{"formula": "scheelite strontium tungsten oxide", "sg": "I41/a", "case": "La-for-Sr substitution", "xc": "the study of a defect in HSE06 (on r2SCAN's structures)", "dopant donor level below the CBM (HSE06) [eV]": 0.90, "deepest defect level from the nearest band edge (HSE06) [eV]": 0.90}
{"formula": "KMnO3", "sg": "P4mm", "xc": "r2SCAN+U", "mass density [g/cm3]": 3.50, "DOS at EF [per eV per atom]": 0.28}
{"formula": "C-doped GaAs–25% GaP (doping level 10^19.25 cm⁻³) after growth at 725 °C and anion share 0.7", "xc": "VASP (PBEsol with hybrid band edges)", "remark": "in holes, at the solubility limit", "log10 of the doping limit in cm⁻³": 6.051}
{"formula": "ZnTe, doped with 10^17.5 cm⁻³ Li, grown at 450 °C with anion share 1", "xc": "VASP (PBEsol)", "remark": "in holes, at the solubility limit", "log10 of the doping limit in cm⁻³": 19.74}
{"formula": "Hf2Pd5Au", "sg": "P4/mmm", "xc": "r²SCAN", "mass density [g/cm3]": 13.90, "ΔE vs. competing phases [meV per atom]": 113, "E_coh per atom [eV per atom]": 5.29, "DOS at EF [per eV per atom]": 0.85}
{"formula": "BaAu", "sg": "Pnma", "xc": "GGA-PBE", "mass density [g/cm3]": 8.12, "E_coh per atom [eV per atom]": 3.21, "DOS at EF [per eV per atom]": 0.65}
{"formula": "niobium-doped WS2 with a dopant concentration of 10^19 cm⁻³, grown at 900 °C and anion share 0", "xc": "VASP (PBEsol)", "log₁₀ of the valence-band hole concentration in cm⁻³": 18.40, "dopant supersaturation [eV]": -0.615}
{"formula": "ZrGaSb", "sg": "P4/nmm", "xc": "r²SCAN", "mass density [g/cm3]": 7.18, "ΔE vs. competing phases [meV per atom]": 141, "E_coh per atom [eV per atom]": 4.20, "DOS at EF [per eV per atom]": 0.67}
{"formula": "Fe2PdS6", "sg": "P21/c", "xc": "r2SCAN+rVV10", "remark": "the magnetic order is undecided", "maximum on-site magnetic moment [μ_B]": 0.11, "Js [T]": 0.02, "Fermi-level spin polarization magnitude [%]": 43, "ferromagnetic stabilization energy relative to the lowest competing magnetic order [meV per magnetic atom]": 2}
{"formula": "rubidium hexafluoroantimonate", "sg": "R-3", "xc": "r²SCAN", "average volume per atom [Å³/atom]": 16.1}
{"formula": "BaLa2Se4", "sg": "I-42d", "xc": "r²SCAN", "E_f [eV per atom]": -2.36}
{"formula": "Mo5SiSb2", "sg": "I4/mcm", "case": "compare: mixture", "xc": "PBEsol against the same mixture", "PBEsol energy relative to the mixture of competing phases [meV per atom]": 217}
{"formula": "AcRu2", "sg": "P63/mmc", "xc": "GGA-PBE", "net magnetization [Bohr magnetons per atom]": 0.00}
{"formula": "Pb2BeO3", "sg": "P321", "xc": "HSE06+D3", "average volume per atom [Å³/atom]": 18.2}
{"formula": "K2Ag3Ca3Br11", "sg": "Cm", "xc": "r2SCAN+rVV10", "average volume per atom [Å³/atom]": 29.1}
{"formula": "γ-copper monoiodide", "sg": "F-43m", "xc": "r2SCAN+rVV10", "average volume per atom [Å³/atom]": 26.7, "lab value": "volume = 29.08 Å³/atom (diffraction)"}